1. chalcopyrite CuAlSe₂: r2SCAN+D3 lattice constant a 5.562 Å, lattice constant c 10.996 Å; vs lab value: a = 5.602, c = 10.944 Å
2. tetragonal BiCuOSe (space group #129): MS2 lattice constant a 3.896 Å, lattice constant c 8.923 Å; vs lab value: a = 3.93, c = 8.932 Å (293 K, neutron powder diffraction)
3. Sr4V2O4(Se2O5)(SeO3)4 (space group Fdd2): MS2 lattice constant a 12.142 Å, lattice constant b 25.539 Å, lattice constant c 12.936 Å; vs lab value: a = 12.158, b = 25.161 Å (single crystal, 296 K, single-crystal X-ray diffraction, on the paper's own axes)
4. orthorhombic KV₄O₁₀ (space group #63): LDA lattice constant a 3.628 Å, lattice constant b 11.246 Å, lattice constant c 18.248 Å; vs lab value: a = 3.678, b = 11.612, c = 18.633 Å (diffraction, on the paper's own axes)
5. monoclinic Rb₅Li₆B₁₁O₂₂ (space group #5): r2SCANh lattice constant a 11.614 Å, lattice constant b 7.093 Å, lattice constant c 13.735 Å, cell angle β 107.01 degrees
6. luberoite (Pt₅Se₄): vdW-DF-cx lattice constant a 6.583 Å, lattice constant b 4.644 Å, lattice constant c 11.163 Å, cell angle β 101.25 degrees; vs lab value: a = 6.577, b = 4.61, c = 11.122 Å (X-ray diffraction, on the paper's own axes)
7. orthorhombic PdS₂ (space group #61): r²SCAN lattice constant a 5.487 Å, lattice constant b 5.576 Å, lattice constant c 7.901 Å; vs lab value: a = 5.46, b = 5.541, c = 7.531 Å (powder, on the paper's own axes)
8. cubic SrB₆ (space group #221): HSE06+D3 lattice constant a 4.147 Å; vs lab value: a = 4.19 Å (cubic hexaboride)
9. cubic Ru₃Sn₇ (space group #229): MS2 lattice constant a 9.410 Å; vs lab value: a = 9.351 Å (Ir3Sn7 type (D8f))
10. inverse Heusler Fe₂CoSi (space group #216): LDA lattice constant a 5.475 Å; vs lab value: a = 5.64 Å (polycrystal, 295 K, powder X-ray diffraction)
11. CrB-type NbB (space group Cmcm): revPBE lattice constant a 3.315 Å, lattice constant b 8.787 Å, lattice constant c 3.182 Å; vs lab value: a = 3.296, b = 8.722, c = 3.165 Å (polycrystal, 295 K, powder X-ray diffraction, on the paper's own axes)
12. hexagonal BaSn₅ (space group #191): HSE06 lattice constant a 5.344 Å, lattice constant c 7.240 Å; vs lab value: a = 5.368, c = 7.097 Å (hexagonal, AlB2-derived variant, 300 K, powder x-ray diffraction with Si internal standard)